| Compound | Symmetry | Case | Method | Result | measured |
|---|---|---|---|---|---|
| Ba1 Cu2 S2 | I4₁/amd | - | mBEEF | mean atomic volume 25.8 Å3/atom | Ba1 Cu2 S2 (Pnma): volume 19.67 Å³/atom (diffraction) |
| C1 N2 Zr3 | Cm | in the Nb₃CN₂ lattice | HSE06 | calculated band gap 0.00 eV | - |
| As1 Ga2 In1 Sb2 | P3m1 | -3.6% equibiaxial strain in (0001) | r2SCAN | density of states within about 0.2 eV of the Fermi energy 0.068 states/eV per atom; strain-induced change in total energy 28.14 meV atom⁻¹; avg. in-plane stress (+ = tension) -4.563 GPa | - |
| Ag2 Cd1 S1 Si1 Te3 | Cm | - | r²SCAN+SOC | E_f -0.29 eV/atom | - |
| Sr3GeO | Imma | - | HSE06 | E_f -1.46 eV/atom | - |
| chalcopyrite ZnSiAs2 | I-42d | - | PBEsol | unit-cell parameter a 5.594 Å; c-axis lattice parameter 10.93 Å; density 4.724 g/cm3; avg. NN distance r_NN 2.387 Å; minimum first-shell distance around As 2.370 Å; maximum first-shell bond length around arsenic 2.438 Å | a = 5.61, c = 10.88 Å (chalcopyrite, 298 K), density 4.69 g/cm³ (298 K, pycnometry) |
| Cd1 Pt1 W1 | P4/nmm | +3% biaxial strain in (001), no Poisson relaxation | LDA (VWN) | density of states within about 0.2 eV of the Fermi energy 0.542 states/eV per atom | - |
| Ge2 O5 Zn1 | C2/c | - | HSE06 | E_f -1.64 eV/atom | - |
| Ag1 Co1 Ti4 | P4/mmm | - | LDA | mean atomic volume 14.7 Å3/atom | - |
| C1 Sn7 | Pm | +1.8% shear, axes [001] and [010] | r2SCAN | lowest Γ-point phonon frequency excluding acoustic modes (imaginary reported as negative) 27.14 cm⁻¹ | - |
| HfWSi | Ima2 | - | LDA | density of states within about 0.2 eV of the Fermi energy 0.525 states/eV per atom | - |
| Au3 Br3 Cs3 K1 Rb2 | Cm | - | PBEsol | bulk modulus B_0 12 GPa | - |